At the r²SCAN level, La2Pt5Al3 [Ibam, orthorhombic] shows a plasma energy of 2.67 eV, a root mean square (RMS) electron velocity on the Fermi surface of 3.12 ×10⁵ m/s, a product of resistivity and mean free path of 23.8 ×10⁻¹⁶ Ω m², a ħω_p,min of 2.47 eV, a plasma frequency along the direction where it is highest of 2.87 eV and a ρλ product along the best axis of 20.2 ×10⁻¹⁶ Ω m².

At the r²SCAN level, MnCo5Ga4 [P4/mmm] shows a magnetic moment per atom of 0.48 μB/atom.

At the r2SCAN+U level, K4Mn3F12 [I41/amd, tetragonal] shows a mean atomic volume of 15.0 Å³ per atom. As measured, K4Mn3F12 (I41/amd) has a volume of 14.97 Å³/atom (diffraction).

According to r²SCAN, Ba2Au6ZnSn [C2/m, monoclinic] has a L* (CIELAB colour) of 83, a redness (a*) of -1, a CIELAB b* of 5 and a chroma (C*_ab) of 5.

At the r²SCAN level, Ba7Pt(BO3)6 [R-3, rhombohedral] shows a B-site V_zz of 2.55 ×10²¹ V/m², a quadrupole asymmetry parameter for boron of 0.38, a B NQCC (absolute value) of 2.50 MHz and a highest B NQR frequency of 1.28 MHz.

At the r²SCAN level, Sr10Cu5W4MoO30 [I4/m, tetragonal] shows a conduction-band effective mass parallel to the ab plane of 1.0 m0.

At the r2SCAN shifted to the HSE06 gap level, FrRb2F3 [Immm, orthorhombic] shows a refractive index n (λ → ∞) of 1.50, an ε_∞ of 2.24, a refractive index at a wavelength of 589 nm of 1.51, an optical anisotropy Δn in the long-wavelength limit of 0.005, a refractive-index anisotropy at 589 nm of 0.005 and an Abbe's number of 79.

At the r2SCAN+U+rVV10 level, CrI2F2 [Cmmm] shows a density of electronic states at ε_F of 0.19 per eV per atom.

According to r2SCAN+U, kieserite-type CoSO4·H2O has a conduction-band density-of-states effective mass of 22 m0, an effective density of states for electrons at T = 300 K of 2.6e+21 cm^-3, a gap to the next-higher conduction band in the same spin channel of 0.00 eV, an effective mass of holes of 6.2 m0, a m*_DOS,h of 6.5 m0 and an effective density of states in the valence band at 300 K of 4.1e+20 cm^-3.

According to r2SCAN+U+rVV10, K2AgMnBr6 [P21/c, monoclinic] has an Ag local moment of -0.18 μ_B and a Mn local moment of 4.30 μ_B.

According to r²SCAN, La2Au4Sn3Ge [P-4m2, tetragonal] has a per-atom electron population of the occupied La(5d) states of 2.1, a La 5d-band center vs. E_F (occupied states) of -2.39 eV, a per-atom electron population of the occupied La(4f) states of 0.2, a La 4f-band center vs. E_F (occupied states) of -1.59 eV, a per-atom electron population of the occupied Au(5d) states of 9.6 and an Au 5d-band center vs. E_F (occupied states) of -5.23 eV.

According to r2SCAN+U shifted to the HSE06 gap, Fe2BP3O12 [P63/m, hexagonal] has a refractive index for 589 nm light polarised normal to the c axis of 1.77 and an index of refraction along c at a wavelength of 589 nm of 1.79.